| Crystal | Space group | Case | Theory | Remark | ΔEf [eV/atom] | measured |
|---|---|---|---|---|---|---|
| Na3PS4 | Pmn21 | - | TPSS | doubtful: it includes the strain energy of another functional's geometry | -0.88 | - |
| Ag7Cu3 | P4/mmm | - | r²SCAN+rVV10 | doubtful: it includes the strain energy of another functional's geometry | 0.04 | - |
| ZnAlPS | R3m | - | LDA | doubtful: it includes the strain energy of another functional's geometry | -0.74 | - |
| Ca4La2As3O2 | I4/mmm | - | PBEsol | - | -1.94 | - |
| ordered ZnSe0.75Te0.25 | I-42m | - | r²SCAN | - | -0.77 | - |
| Cu2SnS3 | Fdd2 | - | PBEsol+D3(BJ) | doubtful: it includes the strain energy of another functional's geometry | -0.41 | Cu2SnS3 (Cc): formation enthalpy -263.8 kJ/mol (powder, measured enthalpy of 2CuS + SnS reaction) |
| HfTiCr6C4N4 | P-1 | - | SevenNet-l3i5 (machine-learned potential) | - | -0.41 | - |
| CaAu3Sn3 | P21/m | - | PET-OMAD-S (machine-learned potential) | doubtful: it relaxed to a cell whose proportions differ from the given one's by over 8% | -0.39 | - |
| Pd8AgZn2 | Immm | - | optB88-vdW | doubtful: it includes the strain energy of another functional's geometry | -0.16 | - |
| ScHfIr2 | I4/mmm | - | PBEsol | - | -0.95 | - |
| Mg6RhBi2 | P-62m | - | PBEsol | - | -0.29 | - |
| Sc6AlGaO2 | Fmmm | - | BEEF-vdW | - | -1.41 | - |
| MgAu5Al2 | Cmmm | - | PBEsol | doubtful: it relaxed to a cell whose proportions differ from the given one's by over 8% | -0.37 | - |
| Mg4Pd2GaAl | P-6m2 | - | PET-OMAD-S (machine-learned potential) | - | -0.50 | - |
| V2Rh3 | Immm | - | r²SCAN+SOC | - | -0.38 | - |
| Fr2KI3 | P-3m1 | - | PET-MAD-S 1.6 (machine-learned potential) | - | -1.80 | - |
| LiBaBi | P63/mmc | - | HSE06 | - | -1.00 | - |
| Hf4SnS10 | C2/m | freestanding sheet, 1 layer | rev-vdW-DF2 | - | -1.39 | - |
| YScTa2Ir4Sb2P2 | Pm | - | TPSS | doubtful: it includes the strain energy of another functional's geometry | -0.63 | - |
| LaMnRuP2 | I-4m2 | - | HSE06 | doubtful: it includes the strain energy of another functional's geometry | -0.74 | - |
| Mg4ZnSTe2Se2 | P1 | - | r²SCAN+rVV10 | - | -1.18 | - |
| ordered Na0.75Li0.25S | C222 | - | HSE06 | doubtful: it includes the strain energy of another functional's geometry | -0.87 | - |
| TaMnNiRh5 | Pmmm | - | BEEF-vdW | - | -0.34 | - |
| Mg2TeS | Cmmm | - | PET-MAD-S 1.6+D3(BJ) (machine-learned potential) | - | -1.33 | - |
| Sn5Ge3Te4 | Cm | - | SCAN+rVV10 | - | 0.05 | - |
| Au6GeBi2 | P-3m1 | - | PBEsol | - | 0.02 | - |
| MoReS3Se | P2/m | freestanding sheet, 1 layer | r²SCAN | doubtful: it includes the strain energy of another functional's geometry | -0.62 | - |
| YLu3Si4 | Cm | - | BLYP | doubtful: it includes the strain energy of another functional's geometry | -0.65 | - |
| Zn2ZrTi2SnO10 | Cm | - | PBEsol | - | -2.45 | - |
| Ga3Al2P3Sb2 | R3m | - | optPBE-vdW | doubtful: it includes the strain energy of another functional's geometry | -0.32 | - |
| MgPt2Ni | I4/mmm | - | HSE06 | doubtful: it includes the strain energy of another functional's geometry | -0.68 | - |
| MgHgGa2Al2S6Se2 | P1 | - | WC | doubtful: it includes the strain energy of another functional's geometry | -0.89 | - |